Calculated properties

Nb4Ge3 (P-42m) / a learned potential, on a structure that the potential relaxed and DFT didn't / equilibrium volume V0 from ML force field relaxation only (no DFT relaxation): 16.51 A^3/atom / MLIP formation energy (MLIP-relaxed structure, no DFT relaxation): -0.459 eV/atom / ΔE_MLIP vs. competing phases (MLIP-relaxed, not DFT-relaxed): 73 meV per atom
Ni3MoO6 (P2_1/c) / PET-OMat, harmonic, on a structure that the potential relaxed and DFT didn't / lowest zone-center optical phonon frequency (MLIP, imaginary shown as negative): 73 cm-1 / highest zone-centre mode wavenumber from an ML force field neglecting LO/TO splitting: 843 cm-1 / lowest phonon frequency at cell-doubling wavevectors from a machine-learning potential (negative if imaginary): 46 cm-1 / frequency of the most unstable phonon mode with a machine-learned interatomic potential (negative, or 0 if all modes are stable): 0 cm-1 / highest phonon frequency from a machine-learned interatomic potential: 843 cm-1 / ⟨ωph⟩ (ML potential): 348 cm-1
CsAsO3 (Pbcm) / hybrid DFT (HSE06) / theoretical direct band gap: 5.16 eV
MgMo2O7 (R-3) / hybrid DFT (HSE06) / theoretical direct band gap: 5.46 eV
Ta7BiP (Pmmm) / r2SCAN+rVV10 / atomic volume: 18 A^3/atom
LiMnPd2 (P-6m2) / DFT (r2SCAN) / K0: 91 GPa
Zr3O(21-31) (P6_3/mcm) / DFT (r2SCAN) / surface formation energy: 1.9 J/m^2
Cu5FeO4 (P-1) / r2SCAN+U / theoretical direct band gap: 1.00 eV
Cr2Co4P3 (Pnma) / r2SCAN+DMFT at 600 K with a fixed double counting, paramagnetic / DMFT bandgap Eg in the PM phase: 0.0 eV / instantaneous on-site magnetic moment m_inst (DMFT): 2.76 μ_B / long-time local moment from DMFT: 2.07 μ_B
TcO3 (Pnma) / hybrid DFT (HSE06) / total magnetic moment per atom: 0.0 μB/atom
Nb3V2Mn7 (R3m) / DFT (r2SCAN) / mass per unit volume: 7.55 g/cc / E_coh: 4.30 eV/atom / DOS at EF: 0.46 per eV per atom
Ca2Os2O7 (C2) / DFT (r2SCAN) / mass per unit volume: 7.07 g/cc / energy above the convex hull of competing phases: -32 meV per atom / E_coh: 5.68 eV/atom
Mn3Te4 (Cmmm), double counting: fixed, bands: pbesol, kelvin: 600 / PBEsol+DMFT at 600 K with a fixed double counting, paramagnetic / DMFT bandgap Eg in the PM phase: 0.0 eV / maximum single-axis long-lived local moment of the paramagnetic phase from DMFT: 4.10 μ_B / largest instantaneous local magnetic moment along one axis from DMFT: 4.18 μ_B
AgSbS2 (Pnma) / DFT (r2SCAN) / atomic volume: 23 A^3/atom; vs experiment: AgSbS2 (C2/c): volume = 23.17 Å³/atom (diffraction)
alpha-FeF3 / r2SCAN+U+rVV10 / heat of formation: -2.6 eV/atom; vs experiment: formation enthalpy = -1042 kJ/mol (trigonal)
WMnB (Cmcm) / DFT (r2SCAN) / total magnetic moment per atom: 0.0 μB/atom